Calculated properties

Within GGA-PBEsol, zinc-blende BeS in F-43m is found to have a volume per atom of 14.2 Å^3/atom.

FeAlGe in P4/nmm was studied in HISS, where its volume per atom equals 13.8 Å^3/atom.

In experiments on unstrained Fe3Pt (Pm-3m), the volume is 14.49 Å³/atom (diffraction). L12 Fe3Pt ((110) biaxial strain, ε = +2.4%) was studied in GGA-PBEsol, where its volume per atom equals 12.7 Å^3/atom.

RhGaS in Pmn21 (-2% strain applied along the [010] axis) was studied in rMS-RPBEl, where its volume per atom equals 16.1 Å^3/atom.

Ga2NSb in Pmc21 (-2.4% strain applied along the [100] axis) was studied in r²SCAN, where its volume per atom equals 18.6 Å^3/atom.

GaAl3N4 in C2/m ((001) biaxial strain, ε = -2%) was studied in GGA-PBEsol, where its volume per atom equals 8.3 Å^3/atom.

Ti2GaO in R3m was studied in HISS, where its volume per atom equals 12.5 Å^3/atom.

Within GGA-PBEsol, CdZn3O4 in R3m ((11-20) biaxial strain, ε = -2.4%) is found to have a volume per atom of 12.5 Å^3/atom.

Within r²SCAN, AcZn2VN4 in I-42m (+1% strain applied along the [001] axis) is found to have a volume per atom of 13.3 Å^3/atom.

FeRuSi2 in P4/mmm was studied in SOGGA11, where its volume per atom equals 11.9 Å^3/atom.

Within PET-OMat-S (machine-learned potential), ZrNb2 in Fmmm is found to have a volume per atom of 19.9 Å^3/atom.

CaZn4S4Se in R3m was studied in GGA-PBEsol, where its volume per atom equals 21.7 Å^3/atom.

BaZrN2 in I-42d was studied in HSE, where its volume per atom equals 19.3 Å^3/atom.

K2Zn2PAs in P-6m2 was studied in vdW-DF3-opt1, where its volume per atom equals 24.4 Å^3/atom.

RhAsS in Pca21 was studied in PET-MAD-S 1.6 (machine-learned potential), where its volume per atom equals 16.3 Å^3/atom.

As measured, Al2O3 (R-3c) has a volume of 8.50 Å³/atom (diffraction). Al2O3 in Pbcn was studied in SevenNet-0 (machine-learned potential), where its volume per atom equals 8.6 Å^3/atom.

PtCoO2 delafossite (under an applied pressure of 15 GPa) was studied in DFT-LDA, where its volume per atom equals 9.4 Å^3/atom.

Within OFR2, Hf3C2N in P-3m1 is found to have a volume per atom of 12.0 Å^3/atom.

Within r²SCAN, GaZn5 in P-3m1 is found to have a volume per atom of 14.9 Å^3/atom.

In experiments on HfNBr (Pmmn), the volume is 21.12 Å³/atom (diffraction). beta-hafnium nitride bromide was studied in CHGNet 0.3.0+D3(BJ) (machine-learned potential), where its volume per atom equals 18.2 Å^3/atom.

Y3CuSnS7 in P63 was studied in GGA-PBEsol, where its volume per atom equals 20.5 Å^3/atom.

TaW3 in Immm was studied in GGA-PBEsol, where its volume per atom equals 16.1 Å^3/atom.

LiAuGe2 in P-6m2 was studied in r²SCAN, where its volume per atom equals 33.2 Å^3/atom.

KInSiGeO6 in C2 was studied in MACE-MPA-0 (machine-learned potential), where its volume per atom equals 13.4 Å^3/atom.